formula	symmetry	system	method	atomic volume [Å3/atom]	measured
fcc copper	-	-	DFT (PBE)	12	volume 11.81 Å³/atom (diffraction)
Zn4TeSSe2	P3m1, no. 156	-	Stillinger-Weber (force field)	24	-
CuGaOTe	P3m1	-	DFT (PBE)	20	-
YNb3C3	P-6m2	-	DFT (PBE)	16	-
SrAu5	P6/mmm, no. 191	-	PET-OMAD-S (machine-learned potential)	21	volume 21.10 Å³/atom (diffraction)
Ti2InC MAX phase	-	-	DFT (PBE)	15	-
SrCaO2	P-6m2, no. 187	-1% uniaxial deformation along [1-100]	DFT (PBEsol)	15	-
PbSiAs2	R3m, no. 160	-	PBE+D3(BJ)	28	-
HfPtSe4	P2/m, no. 10	-	PET-OMat-S+D3(BJ) (machine-learned potential)	23	-
Sn2WMoSe8	Imm2	-	r2SCAN+rVV10	23	-
HgZnS2	P3m1, no. 156	under 4 GPa pressure	Stillinger-Weber (force field)	21	-
InGaNAs	I212121, no. 24	-	SevenNet-0 (machine-learned potential)	20	-
NbMo	Cmmm, no. 65	-	DFT (PBEsol)	16	-
strontium hafnate	P4/mbm, no. 127	-1.5% equibiaxial strain in (110)	DFT (PBEsol)	13	-
ScInAlN3	C2/m	-	DFT (PBEsol)	11	-
AuCuPb4Sn4	C2	+1% biaxial strain in the (001) plane	PET-OMat-S (machine-learned potential)	28	-
cadmium diarsenide	I4122, no. 98	+1% equibiaxial strain in (001)	DFT (LDA)	24	-
MoWS4	P-6m2	+0.8% biaxial strain in the (0001) plane	rev-vdW-DF2	18	-
TaVO5	P21/m	at 4.5 GPa	DFT (PBEsol)	13	TaVO5 (Pnma) at ambient pressure: volume 16.19 Å³/atom (diffraction)
HgCdC2O6	R-3, no. 148	+1.5% equibiaxial strain in (0001)	PET-OMat-S+D3(BJ) (machine-learned potential)	12	-
Cd4SnSiO8	I-4, no. 82	-	PET-MAD-S 1.6 (machine-learned potential)	15	-
Li2NbPO6	R3, no. 146	-	DFT (PBE)	10	-
orthorhombic Ba2SiO4	Pnma	+1.5% biaxial strain in the (010) plane	PET-OMAD-S (machine-learned potential)	16	unstrained Ba2SiO4 (Pnma): volume 15.84 Å³/atom (diffraction)
BaAu5	P6/mmm, no. 191	+1.5% uniaxial deformation along [1-100]	DFT (r2SCAN)	22	unstrained BaAu5 (P6/mmm): volume 21.23 Å³/atom (diffraction)
SnSi4C2Ge3	Cm, no. 8	-1% equibiaxial strain in (001)	DFT (r2SCAN)	17	-
silica	Ima2, no. 46	-	DFT (PBE)	18	SiO2 (P3221): volume 12.54 Å³/atom (diffraction)
SnGeS3Se	Ima2, no. 46	-	PET-OMAD-S (machine-learned potential)	22	-
GaTaAs2Br2	Pm, no. 6	under 1 GPa pressure	PBE+D3(BJ)	22	-
Sn2GeSi	Pmm2, no. 25	+0.5% equibiaxial strain in (001)	GFN1-xTB (tight binding)	28	-
FePI	Pmn21, no. 31	+1% uniaxial deformation along [010]	DFT (PBEsol)	18	-
C3Si2	R3m, no. 160	+1.5% equibiaxial strain in (0001)	DFT (PBEsol)	10	-
PbSnI6	R3, no. 146	-	PET-OMat-S+D3(BJ) (machine-learned potential)	41	-